Calculated properties

At the WC level, GdNiSb (F-43m) shows a max. atomic spin moment m_s of 6.931 μ_B. According to PBE+U, AgCr2LiO4 (P63/mmc) has a max. atomic spin moment m_s of 2.980 μ_B. At the PBE level, Fe2GaLu (Pnma) shows a max. atomic spin moment m_s of 2.250 μ_B. In the lab, InMnO3 (hexagonal manganite, P63cm) shows an ordered moment of 3.25 μB (for Mn, 1.5 K, neutron powder diffraction). At the HSE06 level, InMnO3 (Pnma) shows a max. atomic spin moment m_s of 3.415 μ_B. At the PBE level, BaCo2LaO6 (P4/mmm) (spins alternating (001) planes) (remark: doubtful) shows a max. atomic spin moment m_s of 1.611 μ_B. According to r2SCAN, La2MnSbO7 (Imma) has a max. atomic spin moment m_s of 3.840 μ_B. At the r2SCAN level, Mn2SSe (R-3m) (+4.5% biaxial strain in the (0001) plane) shows a max. atomic spin moment m_s of 4.392 μ_B, a strain energy of 31.65 meV/atom and a mean biaxial stress (tension positive) of 5.944 GPa. According to HSE06, WVS2Te2 (P3m1) has a max. atomic spin moment m_s of 1.072 μ_B. At the PBE level, Fe2H2HfTi (Amm2) (+0.8% biaxial strain in the (001) plane) (remark: doubtful) shows a max. atomic spin moment m_s of 0.216 μ_B. According to r2SCAN, Mn2Pb2SnO8 (C2) has a max. atomic spin moment m_s of 1.800 μ_B. At the PBE level, Al5Cu4Mn (Imma) shows a max. atomic spin moment m_s of 2.320 μ_B. According to r2SCAN, FeIn3Li4O8 (C2/m) has a max. atomic spin moment m_s of 4.130 μ_B.